Calculated properties

LDA predicts that TiSe2 (space group P-3m1) (on the lattice of SnSe2) has a Fermi velocity averaged over the Fermi surface of 2.060 10⁵ m/s, a modulus of rigidity (Hill average) of 15.61 GPa, a Hill-averaged Young's modulus of 33.44 GPa, an elastic stiffness coefficient c11 of 59.66 GPa, an elastic stiffness coefficient c12 of 0.21 GPa and an elastic stiffness coefficient c13 of 0.44 GPa. Experimentally, unstrained TiSe2 (P-3m1) has a C12 of 42 GPa. Experimentally, unstrained TiSe2 (trigonal, P-3m1) has a C11 of 120 GPa (single crystal, inelastic neutron scattering). r²SCAN predicts that NbAlN2 (space group P-3m1) (-2.4% biaxial strain in the (0001) plane) (remark: doubtful) has a Fermi velocity averaged over the Fermi surface of 4.732 10⁵ m/s.